Calculated properties

## Al₂Y₃ (space group #123), P = 6 GPa
OFR2 results
volume per atom: 23 Å³/atom

## rock-salt yttrium arsenide
LDA results
volume per atom: 23 Å³/atom
experiment: volume 24.21 Å³/atom (diffraction)

## europium diselenide (space group #129)
MACE-MPA-0 (machine-learned potential) results
volume per atom: 25 Å³/atom

## lithium orthoniobate (space group #121)
HSE06 results
volume per atom: 11 Å³/atom
experiment: Li3NbO4 (C2/m): volume 9.39 Å³/atom (20 K, diffraction)

## ZrNbCAs (space group #164)
PBEsol results
volume per atom: 15 Å³/atom

## Ta₃W₂Mo₃ (space group #47), under biaxial strain of +1% in the (001) plane
PBEsol results
volume per atom: 16 Å³/atom

## In2B2NAs3 (space group Amm2)
r2SCAN results
volume per atom: 18 Å³/atom

## Cs₂RuCl₂Br₄ (space group #139)
PBEsol results
volume per atom: 31 Å³/atom

## Ta₃Sb₄ (space group #139)
PBEsol results
volume per atom: 20 Å³/atom

## HfFeSb (space group #186)
SevenNet-0 (machine-learned potential) results
volume per atom: 18 Å³/atom

## Rb₂NaBi (space group #194)
r2SCAN results
volume per atom: 44 Å³/atom

## Ga₅AlAs₂Sb₄ (space group #5)
r2SCAN results
volume per atom: 27 Å³/atom

## Hg₃ZnSe₄ (space group #38)
MACE-MPA-0 (machine-learned potential) results
volume per atom: 29 Å³/atom

## MnCo₄MgAl₂ (space group #47)
r2SCAN results
remark: doubtful
volume per atom: 12 Å³/atom

## Ge2TiTe4 (space group C2/m)
PBEsol results
volume per atom: 27 Å³/atom

## TaAg₂Cu (space group #123)
mBEEF results
volume per atom: 16 Å³/atom

## tetragonal pentatungsten trisilicide
HSE06 results
volume per atom: 14 Å³/atom

## BaAu₂ (space group #191)
r²SCAN+SOC results
volume per atom: 28 Å³/atom
experiment: volume 27.44 Å³/atom (diffraction)

## Sn₄SSe₆Te (space group #156), +1.5% uniaxial deformation along [11-20]
rVV10 results
volume per atom: 27 Å³/atom

## MoPt₃ (space group #221)
rev-vdW-DF2 results
volume per atom: 15 Å³/atom

## CaPbSn2O6 (space group P4/mmm)
r2SCAN results
volume per atom: 13 Å³/atom

## Cu₂MgCl₄ (space group #39)
GFN1-xTB (tight binding) results
volume per atom: 23 Å³/atom

## Cr₈Co₆PdPt (space group #10)
PBEsol results
volume per atom: 12 Å³/atom

## Ba₄Mo₂SO₇ (space group #12)
HSE06 results
volume per atom: 17 Å³/atom

## Hf₂Si₂CGe₃ (space group #35)
PBEsol results
volume per atom: 18 Å³/atom

## Ni₆CoSi₇ (space group #123)
r2SCAN results
volume per atom: 11 Å³/atom

## BaCa2ZnSi2O8 (space group P-3m1)
PBEsol results
volume per atom: 12 Å³/atom

## TeAs₂ (space group #164), P = 1.5 GPa
LDA results
volume per atom: 24 Å³/atom

## Co₄NiPt₄Cu (space group #8), P = 4.5 GPa
PBEsol results
volume per atom: 12 Å³/atom

## C9H8INO2S (space group P-1), at 1.5 GPa
HSE06+D3(BJ) results
volume per atom: 11 Å³/atom
experiment: C9H8INO2S (P-1) at ambient pressure: volume 12.69 Å³/atom (298 K, diffraction)

## Nb₆MoPd (space group #69)
PET-OMAD-S (machine-learned potential) results
volume per atom: 17 Å³/atom

## MnFe₄ (space group #12), under biaxial strain of +1.2% in the (001) plane
MACE-MPA-0 (machine-learned potential) results
volume per atom: 12 Å³/atom